Computed values

PBEsol gives ilmenite-type CuVO3 in R-3 (+1.5% uniaxial strain along [0001]) a calculated smallest direct gap of 0.715 eV.

N12 predicts that rhombohedral In$_{2}$Al$_{5}$As$_{4}$Bi$_{3}$ in R3m (remark: doubtful: it includes the strain energy of another functional's geometry) has an E$_{f}$ of 0.0 eV/atom.

PBEsol gives Co4NiCu5 in Cm (-1.2% biaxial strain in the (100) plane) a V/N of 11 Å³ per atom.

PET-OMat-S (machine-learned potential) predicts that Ti10ON in P-1 has a V/N of 15 Å³ per atom.

HSE06 gives rhombohedral TmCsTe$_{2}$ in R$\bar{3}$m a largest on-site spin moment of 1.987 Bohr magnetons.

rev-vdW-DF2 gives orthorhombic PbAsSe in Pnna an E$_{f}$ of 0.0 eV/atom.

SOGGA predicts that CsGdTe2 in P63/mmc has an E$_{f}$ of -1.4 eV/atom.

GFN1-xTB (tight binding) predicts that trigonal MoSSe in P3m1 (remark: doubtful: it relaxed to a cell whose proportions differ from the given one's by over 8%) has a calculated band gap of 0.8 eV. In experiments on MoSSe (Janus 1H monolayer, P3m1), the optical gap is 1.75 eV (monolayer, 77 K, photoluminescence).

PBEsol+DMFT predicts that tetragonal ZrTi$_{2}$N$_{3}$ in I4/mmm (under uniaxial strain of -2.25% in the [110] direction, other dimensions fixed) has a maximum PM-phase persistent d-shell moment of 0.092 Bohr magnetons, a largest equal-time local magnetic moment of any d shell of 1.440 Bohr magnetons and an effective mass enhancement of 1.173.

LDA (VWN) predicts that hexagonal GdIn$_{2}$ in P6/mmm has a DOS within ~0.2 eV of E$_{F}$ of 0.776 states/eV per atom, a ⟨v$_{F}$⟩ of 3.590 10⁵ m/s, a spin polarization near the Fermi level of -48.57 % and a largest on-site spin moment of 6.980 Bohr magnetons.

r²SCAN predicts that α-SrSiO$_{3}$ ((010) biaxial strain, ε = -0.5%) has a calculated band gap of 5.3 eV.

PBEsol+DMFT predicts that tetragonal TiMoCo$_{3}$Al$_{3}$ in P$\bar{4}$m2 has a maximum PM-phase persistent d-shell moment of 0.166 Bohr magnetons, a largest equal-time local magnetic moment of any d shell of 1.692 Bohr magnetons and an effective mass enhancement of 1.278.

rSCAN gives a freestanding sheet of BiSb$_{3}$SeTe$_{5}$ (uniaxial strain ε$_{yy}$ = +4%, y in-plane and ⊥ shortest lattice vector) (remark: doubtful) an E$_{vac}$ − E$_{CBM}$ of 4.5 eV.

optB88-vdW predicts that cubic YMo$_{4}$Cu$_{3}$O$_{12}$ in Im$\bar{3}$ has a DOS within ~0.4 eV of E$_{F}$ of 0.547 states/eV per atom.

r²SCAN gives Ti2Hf2O7 in C2/m a largest on-site spin moment of 0.899 Bohr magnetons and an optical transition energy (median) of 7.627 eV.

MACE-MPA-0 (machine-learned potential) gives tetragonal Pb$_{4}$SnS$_{3}$Se$_{2}$ in I4/mmm an incompressibility of 47 GPa.

PBEsol gives Ag2ZnSiSe2Te2 in C2 a calculated smallest direct gap of 0.253 eV.

MACE-MPA-0 (machine-learned potential) gives RbAlHf2O6 in P4/mmm a C44 of 53.88 GPa, a VRH Poisson's ratio of 0.261, an aggregate compressional wave velocity V$_{P}$ of 6.317 km/s, a polycrystalline shear wave velocity of 3.591 km/s and a Debye temperature from elastic wave velocities of 486.1 K.

MACE-MPA-0 (machine-learned potential) predicts that orthorhombic LuRu$_{2}$BP in Cmcm has an arithmetic mean of the Voigt and Reuss shear moduli of 51.70 GPa, an isotropic Young's modulus in the Voigt–Reuss–Hill (VRH) scheme of 141.8 GPa, a VRH Poisson's ratio of 0.372, an aggregate compressional wave velocity V$_{P}$ of 5.191 km/s, a polycrystalline shear wave velocity of 2.345 km/s and a Debye temperature from elastic wave velocities of 320.7 K.

PBEsol gives 36H-SiC in P3m1 (uniaxially strained by +3% along [0001]) a V/N of 11 Å³ per atom. As measured, unstrained SiC (P3m1) has a volume of 10.33 Å³/atom (diffraction).

HSEsol gives monoclinic Ta$_{2}$Nb$_{2}$CN$_{3}$ in Cm a calculated band gap of 0.0 eV.

PBEsol predicts that TiFeCoIn in F-43m has an E$_{f}$ of -0.2 eV/atom.

optPBE-vdW predicts that trigonal NiAg$_{2}$Al$_{3}$ in P3m1 (in the unit cell of NiAg$_{2}$In$_{3}$) has a calculated band gap of 0.0 eV.

HSE06 predicts that rhombohedral Mn$_{2}$CrGeS$_{6}$ in R3 (uniaxially strained by +4.5% along [0001]) has a DOS within ~0.2 eV of E$_{F}$ of 0.168 states/eV per atom, a spin polarization near the Fermi level of 39.05 % and a largest on-site spin moment of 3.815 Bohr magnetons.

SevenNet-l3i5 (machine-learned potential) predicts that monoclinic Ti$_{7}$Mn$_{2}$ in C2/m ((001) biaxial strain, ε = -0.8%) has a V/N of 15 Å³ per atom.

PET-MAD-S 1.6+D3(BJ) (machine-learned potential) predicts that monoclinic ordered In$_{0.5}$Al$_{0.5}$Cl$_{3}$ in C2 (uniaxially strained by +1% along [100]) has an energy relative to the unstrained structure of 0.379 meV per atom and a uniaxial stress (+ tensile, − compressive) of 0.500 GPa.

r²SCAN+SOC gives tetragonal MoAg$_{4}$ in I4/mmm a DOS within ~0.2 eV of E$_{F}$ of 0.393 states/eV per atom.

SevenNet-l3i5 (machine-learned potential) gives trigonal LaTiPt$_{2}$Ge$_{2}$ in P$\bar{3}$m1 a V/N of 19 Å³ per atom.

r²SCAN predicts that triclinic Bi$_{6}$Se$_{4}$S$_{2}$Te$_{3}$ in P$\bar{1}$ (remark: doubtful: it includes the strain energy of another functional's geometry) has an E$_{f}$ of -0.3 eV/atom.

r²SCAN gives orthorhombic Mo$_{3}$Rh$_{4}$Ir in Cmm2 a V/N of 14 Å³ per atom.

r²SCAN gives tetragonal Co$_{6}$BSnPb in P4$_{2}$/mmc (remark: doubtful: it includes the strain energy of another functional's geometry) an E$_{f}$ of 0.2 eV/atom.

optB88-vdW predicts that orthorhombic Au$_{2}$CuIn in Pmmn has a DOS within ~0.2 eV of E$_{F}$ of 0.304 states/eV per atom.